DFT results

Q: What does RPBE give for substitutional vanadium on the Zr site in SnZrBa<sub>2</sub>O<sub>6</sub> (Fm-3m) (1 of 4 replaced)?
A: The M<sub>tot</sub> per cell is 1 Bohr magnetons and the max. atomic spin moment m<sub>s</sub> is 1.017 Bohr magnetons.

Task: estimate the LDA result for a (110)-oriented cubic AlCs<sub>3</sub>F<sub>6</sub> surface (thickness t = 13.0 Å).
Answer: electron affinity χ 1.7 eV

Q: What does PBEsol give for HfGe<sub>2</sub>N<sub>4</sub> (R3m)?
A: The average volume per atom is 11 Å^3/atom.

Task: estimate the r2SCAN result for a 2D form of rhombohedral WS<sub>2</sub> (2 layers thick) (remark: doubtful).
Answer: ionization energy 5.4 eV
Measurements on WS2 (R3m) find an ionisation energy of 5.74 eV (film, 1 layer).

Task: estimate the PBEsol result for a (11-20)-oriented HfSiC<sub>2</sub> surface (P6<sub>3</sub>mc) (thickness t = 5.0 Å).
Answer: average nearest-neighbor distance 1.913 angstrom, slab thickness between the outermost nuclei 3.637 angstrom and minimum nearest-neighbour distance 1.802 angstrom

Task: estimate the LDA result for a (001)-oriented AlSc<sub>2</sub>N<sub>3</sub> surface (Immm) (thickness t = 18.3 Å) (remark: doubtful: it includes the strain energy of another functional's geometry).
Answer: surface energy per unit area 3.0 J m⁻²

Q: What does PBE give for a (001)-oriented rutile HfO<sub>2</sub> surface (thickness t = 19.4 Å)?
A: The average nearest-neighbor distance is 2.030 angstrom, the slab thickness between the outermost nuclei is 17.85 angstrom and the minimum nearest-neighbour distance is 1.940 angstrom.

Q: What does HSE06 give for a 2D form of GeSSe (P3m1) (1-layer)?
A: The calculated smallest direct gap is 1.450 eV.

Q: What does r²SCAN+rVV10 give for substitutional Br on the S site (Br<sub>S</sub>) in Janus SnSSe (P3m1) (1 of 9 replaced) (remark: doubtful: it includes the strain energy of another functional's geometry)?
A: The substitution energy E<sub>sub</sub> is -0.1 eV.

Task: estimate the r2SCAN result for the (111) surface of L12 La3In (Pm-3m) (11.7 Å film).
Answer: electronic density of states near the Fermi level (within about 0.2 eV) 1.204 states/eV per atom

Q: What does PET-MAD-S 1.6 (machine-learned potential) give for substitutional N on the C site (N<sub>C</sub>) (site 1 of 6) in NbSiC<sub>2</sub> (P3m1) (1 of 18 replaced)?
A: The substitution energy E<sub>sub</sub> is -1.1 eV.

Q: What does MEAM (force field) give for the (0001) surface of hcp Y (P63/mmc) (8.4 Å film)?
A: The surface energy per unit area is 1.7 J m⁻².